First-principles data

Formula  Space group  Case  lab value  Method  Remark  Result
SrNiF4  Cmc21  -  -  r²SCAN  -  G 30 GPa; elastic modulus (E) 80 GPa
Sc2GeN  P63/mmc  (21-30) face  -  r²SCAN  -  work function 2.90 eV
Pb3Si2O7  R-3c  -  -  r²SCAN  -  G 14 GPa; elastic modulus (E) 37 GPa
clinopyroxene magnesium metagermanate  -  -  bulk modulus 127 GPa (high-clinoenstatite, powder, 298 K, Birch-Murnaghan fit with K' fixed at 4, high-pressure XRD)  r²SCAN  -  bulk modulus 128 GPa
BiGaTeO6  P-31c  -  BiGaTeO6 (P312): band gap 3.49 eV (298 K, UV-vis diffuse reflectance)  r²SCAN  -  computed bandgap 2.78 eV
InGa3Se4  P3m1  -  -  HSE06  -  computed bandgap 1.56 eV
zinc molybdate (ZnMoO4)  P2/c  (111) face  -  r²SCAN  -  surface energy γ 0.59 J m⁻²
CrSnSe3  R-3  -  -  HSE06  -  computed bandgap 0.90 eV
Mg8Cd15GeS24  P1  (10-1) face  -  r²SCAN  -  surface energy γ 0.44 J m⁻²
V3CSe  Cmcm  (010) surface  -  r²SCAN  -  surface energy γ 0.63 J m⁻²
Pr2Mn3Cu9As7  P-6  -  -  r²SCAN  -  bulk modulus 103 GPa
Sm2Mo2C3  C2/m  -  -  r2SCAN+rVV10  -  G 72 GPa; elastic modulus (E) 189 GPa
Mg2Rh3Si  P4132  -  -  r²SCAN  -  net magnetization 0.00 Bohr magnetons per atom
BaLaCuS3  Pnma  -  -  DD-r2SCANH with spin-orbit coupling  -  minimum direct energy gap less the fundamental gap with the dielectric-dependent hybrid DD-r²SCANH 0.00 eV
ZnAlPS  R3m  -  -  r²SCAN  -  V/N 20.0 Å³ per atom
Sc3Hf5N8  R-3m  (01-12) face  -  RPBE  on the ScHfN2 side of (01−12), O next to Hf, H to Hf and N  RPBE activation energy for H2O* dissociation 0.22 eV; RPBE transition-state energy for H2O dissociation -0.123 eV
monoclinic silicon arsenide  -  -  -  r²SCAN  -  V/N 24.1 Å³ per atom
B33 nickel titanium  Cmcm  (110) face, spin polarisation off  -  r²SCAN  -  surface energy γ 2.31 J m⁻²
HgZn3O4  Pmn21  (210) face  -  r²SCAN  -  surface energy γ 0.86 J m⁻²
Mn3GaC  Pm-3m  (100) face  -  r²SCAN  on the MnGa side of (100), N next to Mn, H to Ga  activation barrier Ea for NH3(ads) dissociation calculated with the r2SCAN functional 1.50 eV; Ea(NH3(g) dissociative adsorption, r2SCAN) 0.33 eV; NH3 dissociation TS energy (r2SCAN) 0.326 eV
Ti2V2Ru  I4/mmm  -  -  r²SCAN  -  bulk modulus 148 GPa
TmBi2O4I  P4/mmm  -  -  r2SCAN+D4  -  G 45 GPa; elastic modulus (E) 114 GPa
MgAl2GeN4  Pmn21  -  -  r2SCAN, harmonic  -  lowest zone-center optical phonon frequency from r2SCAN (imaginary modes shown as negative) 180 cm-1; highest zone-centre mode frequency from r²SCAN, neglecting LO–TO splitting 802 cm-1; lowest r2SCAN phonon frequency at zone-boundary points q = G/2 (negative if imaginary) 136 cm-1; phonon ω_min (r2SCAN, negative if imaginary, else 0) 0 cm-1; highest phonon frequency calculated with r2SCAN 878 cm-1; average phonon frequency (r2SCAN) 489 cm-1
Y3GaO6  Cmc21  -  -  r2SCAN+rVV10  -  bulk modulus 154 GPa
GdNi5  P6/mmm  -  density 9.07 g/cm³ (CaCu5 type, X-ray density from lattice constants)  r²SCAN  -  volumetric mass density 9.34 g/cc; decomposition energy (negative if stable) -30 meV/atom; cohesive energy Ec 4.82 eV per atom; electronic density of states at the Fermi level N(EF) 0.71 per eV per atom
bismuth titanium niobate (Bi3TiNbO9)  P21  neutral O vacancy, under oxygen-rich conditions  -  r²SCAN  -  E_form 3.84 eV
Cs2CoO3  Cmce  -  -  r2SCAN+U, with faces that a learned potential relaxed and DFT didn't  -  5 nm particle formation energy from slabs optimized with a machine learning potential rather than DFT -1.340 eV per atom
Gd3AlO  Pm-3m  -  -  r2SCAN+rVV10  -  G 53 GPa; elastic modulus (E) 131 GPa
Zn4B6O12Se  I-43m  -  band gap 4.42 eV (optical)  HSE06  -  computed bandgap 6.25 eV
ZrReP  Pnma  He in an interstitial position  -  r²SCAN  -  binding energy of a single interstitial He atom -3.55 eV; lattice volume expansion due to a single helium interstitial 6.4 Å3; change in total magnetic moment of the cell on adding one He atom 0.00 μB
Pr4PdHg  F-43m  -  -  r2SCAN+rVV10  4f moments left out  net magnetization 0.00 Bohr magnetons per atom
InGa2N3  Cmc21  -  -  r²SCAN  -  electron DOS mass 0.14 m₀; valence-band DOS effective mass 2.32 m₀; smallest splitting between the lowest and next conduction bands near the conduction band minimum 2.58 eV; effective electron mass mn* in the direction of lowest mass 0.14 m₀; electron effective mass in the heaviest direction 0.15 m₀; energy separation between the CBM and the opposite-spin conduction band edge 0.00 eV